SrCaNCl (R-3m) | r2SCAN | calculated Eg^dir 2.426 eV
ZnV2O6 (C2) | PBEsol+U+D3(BJ)-ATM (remark: doubtful: this method may have relaxed the cell to another structure than the given one) | calculated Eg^dir 2.863 eV; vs lab value: ZnV2O6 (C2/m): smallest direct gap = 2.6 eV (powder, diffuse reflectance)
HfPt2S3Se3 (P3m1) | vdW-DF3-opt2 (remark: doubtful: the gap is so narrow that the bands may be crossed or inverted) | calculated Eg^dir 0.774 eV
LaNaOS (P4/nmm) | BEEF-vdW | calculated Eg^dir 3.275 eV
RbKCdO2 (I4mm) | revTPSS | calculated Eg^dir 1.826 eV
1T-PtS2 (P-3m1), +3% biaxial strain in the (10-10) plane, other dimensions held | HISS | calculated Eg^dir 2.134 eV
Hf4TiS6Se4 (P3m1), +0.5% uniaxial strain along [1-100] | HLE17 | calculated Eg^dir 0.465 eV
SnHgSeTe (P63mc) | MS1 | calculated Eg^dir 0.505 eV